Simulation summary

| formula | symmetry | system | experiment | theory | remark | result |
|---|---|---|---|---|---|---|
| InB3N4 | No. 215 | - | - | r²SCAN | - | average lattice thermal conductivity at 300 K 9.860 W/(m K); direction-averaged lattice contribution to the thermal conductivity at 300 K with every element isotopically pure 9.928 W/(m K) |
| ZnBr2 | P-3m1 | - | - | r2SCAN+rVV10 | - | calculated E_gap 3.88 eV |
| ordered In0.25Ga0.25Al0.5Sb | No. 8 | - | - | LDA | doubtful: it includes the strain energy of another functional's geometry | ΔEf -0.11 eV/atom |
| Cs2ZrBr5Cl | No. 8 | - | - | PBEsol | - | CBM effective mass 1.74 m_0 |
| GaAl3P3Sb | Pmm2 | on the lattice of GaAl3P3As | - | DD-r2SCANH | - | calculated smallest valence-to-conduction band gap at the same k-point 1.600 eV |
| ScCuSe2 | No. 166 | - | - | optPBE-vdW | - | ΔEf -1.06 eV/atom |
| In3AlP4 | R3m | - | In3AlP4 (alloy, P63mc): band gap = 2.05 eV (nanostructure, 300 K, cathodoluminescence) | HSE06 | - | calculated E_gap 1.83 eV |
| TiMnCoSn | No. 216 | +1.5% (001) biaxial strain | - | LDA | - | D(E) averaged from about 0.2 eV below to about 0.2 eV above EF 0.315 states/eV per atom; ⟨vF⟩ 1.610 10⁵ m/s; elastic strain energy 6.395 meV atom⁻¹; mean in-plane stress σ∥ (positive = tensile) 5.515 GPa |
| ZnZrO3 | No. 161 | - | - | r²SCAN | - | ε(0) 31.2 |
| CaMg2Cu2 | I4/mmm | - | - | LDA | - | ΔEf -0.07 eV/atom |
| SrN2 | No. 139 | - | - | r²SCAN | - | Debye temperature from elastic constants 406.6 K |
| YPd2Al | No. 194 | under an applied pressure of 9 GPa | - | r²SCAN | - | min. optical phonon freq. at Γ (imag. as negative) 84.16 cm^-1 |